DFT results

orthorhombic ErBiS3 (Pnma, orthorhombic) was studied in r2SCAN+rVV10, where its formation energy from the elements equals -1.4 eV per atom.

hexagonal Al2Ta3Si2S12 (P-62m, hexagonal) was studied in DFT-r2SCAN (remark: the magnetic order is undecided), where its highest magnetic moment on any atom equals 0.32 μB, its magnetization equals 0.06 T, its magnitude of the spin polarization at the Fermi level equals 65 % and its ferromagnetic stabilization energy relative to the lowest competing magnetic order equals 0.0 meV per magnetic atom.

Within r2SCAN+rVV10, the (001) surface of Ge11Se20F4 (P-4) is found to have an IE (semilocal DFT) of 7.41 eV and a semi-local DFT electron affinity (EA) of 5.48 eV.

Experimentally, BaTiSi3O9 (P-6c2) has a volume of 13.31 Å³/atom (diffraction). Within DFT-r2SCAN, benitoite-type BaTiSi3O9 is found to have a volume per atom of 13 A^3/atom.

Within DFT-r2SCAN, the (0001) face of trigonal BaScHf3Ta2Sb3S18 (P321, trigonal) is found to have a γ_surf of 0.1 J/m^2.

monoclinic Li10Lu10O19 (P21/m, monoclinic) was studied in DFT-r2SCAN, where its volume per atom equals 12 A^3/atom.

Within r2SCAN+rVV10, triclinic SnMoAs22Te12Se24 (P1, triclinic) is found to have a formation energy from the elements of -0.1 eV per atom.

Within DFT-r2SCAN, orthorhombic Ba6La2Al4O15 (Cmc21, orthorhombic) is found to have a calculated band gap of 4.4 eV.

tetragonal CuMg2InTe4 (I-42m, tetragonal) was studied in DFT-r2SCAN, where its formation energy from the elements equals -0.7 eV per atom.

trigonal Ca2Ta6C7 (P-3m1, trigonal) was studied in DFT-r2SCAN, where its magnetic moment per atom equals 0.0 Bohr magnetons per atom.

The (114) face of tetragonal TbNi2Si3 (I4/mmm, tetragonal) was studied in DFT-r2SCAN, where its hydrogen adsorption energy calculated with the r²SCAN functional equals -0.76 eV, its CO adsorption energy (r2SCAN) equals -1.93 eV and its E_ads(H) − E_ads(CO) (r²SCAN) equals 1.17 eV.

orthorhombic CsAg2VSeS3 (Ama2, orthorhombic) was studied in DFT-r2SCAN, where its high-frequency dielectric constant ε∞ (r2SCAN) equals 5.29.

TaNbMoBAs (Cmcm) was studied in r2SCAN+rVV10, where its formation energy from the elements equals -0.6 eV per atom.

orthorhombic Rb3VSe4 (Pnma, orthorhombic) was studied in r2SCAN+rVV10, where its magnetic moment per atom equals 0.0 Bohr magnetons per atom.

rhombohedral ZrTa2Si2C2 (R-3m, rhombohedral) was studied in DFT-r2SCAN, where its bulk modulus K equals 204 GPa.

Within r2SCAN+U, tetragonal MgMnO2 (I41/amd, tetragonal) is found to have a magnetic moment per atom of 0.0 Bohr magnetons per atom.